{"compound": "As3 Ga1 In2", "space_group": "I-4m2", "system": "neutral native As interstitial (Asᵢ), calculated in a cell of 30 atoms", "method": "GGA-PBEsol", "computed ε(lowest unoccupied) − ε(highest occupied) [eV]": 0.000}
{"compound": "C2 Hf1 N4 Zr5", "space_group": "Pm", "method": "GGA-PBEsol", "near-Fermi-level density of states (DOS, window half-width ≈ 0.4 eV) [states/eV per atom]": 0.280, "enthalpy of mixing ΔH_mix from the P21/m end members Hf₃CN₂ and Zr₃CN₂ [meV atom⁻¹]": -1.017}
{"compound": "cubic Laves phase ZrNi₂", "system": "neutral Ni antisite on the Zr site (Ni_{Zr}), calculated in a cell of 24 atoms", "method": "GGA-PBEsol", "near-Fermi-level density of states (DOS, window half-width ≈ 0.4 eV) [states/eV per atom]": 0.929}
{"compound": "Al1 Ga1 In2 Se2 Te2", "system": "2D sheet", "method": "PW91", "remark": "doubtful", "ionization potential (IP) [eV]": 5.1}
{"compound": "Al1 Gd1 O3", "space_group": "C2/m", "method": "GGA-PBEsol", "atomic volume [Å³ per atom]": 13, "lab value": "Al1 Gd1 O3 (Pnma): volume 10.38 Å³/atom (295 K, diffraction)"}
{"compound": "Cu3Ni", "space_group": "Pm-3m", "system": "(111) surface, 4.1 Å film", "method": "WC", "remark": "doubtful: it includes the strain energy of another functional's geometry", "surface energy per unit area [J/m²]": 1.8}
{"compound": "C1 Ge1 Si2", "space_group": "P3m1", "method": "GFN1-xTB (tight binding)", "near-Fermi-level density of states (DOS, window half-width ≈ 0.4 eV) [states/eV per atom]": 0.069}
{"compound": "nitratine (NaNO3)", "space_group": "R-3c", "system": "Mg substituting for Na, 1 in 8", "method": "GGA-PBEsol", "lattice parameter along the a axis [Å]": 5.021, "unit-cell parameter c [Å]": 16.44, "avg. dopant–NN distance (6 neighbors) [Å]": 2.112, "relative variation of the volume per atom [%]": -3.582}
{"compound": "MoW3O12", "space_group": "Im-3m", "method": "GGA-PBEsol", "remark": "doubtful: it includes the strain energy of another functional's geometry", "enthalpy of mixing ΔH_mix from the Pm-3m end members WO₃ and MoO₃ [meV atom⁻¹]": 1.998}
{"compound": "Hf2 Se3 Te3 Zr1", "space_group": "Cm", "system": "2D sheet, 1-layer slab", "method": "PBE+D3(BJ)", "cleaving energy [J/m²]": 0.5}
{"compound": "Y2Hf2Zr3Ti", "space_group": "Fmm2", "method": "AM05", "atomic volume [Å³ per atom]": 23}
{"compound": "zinc-blende SiGe (110) surface", "system": "d_slab = 3.9 Å, hydrogen termination", "method": "HSE06@PBE", "computed electronic band gap [eV]": 2.9, "lab value": "Si0.5Ge0.5 (alloy, amorphous): optical gap 1.43 eV (film, hydrogenated a-Si,Ge:H, about 50 at.% Ge, magnetron sputtered, Tauc plot)"}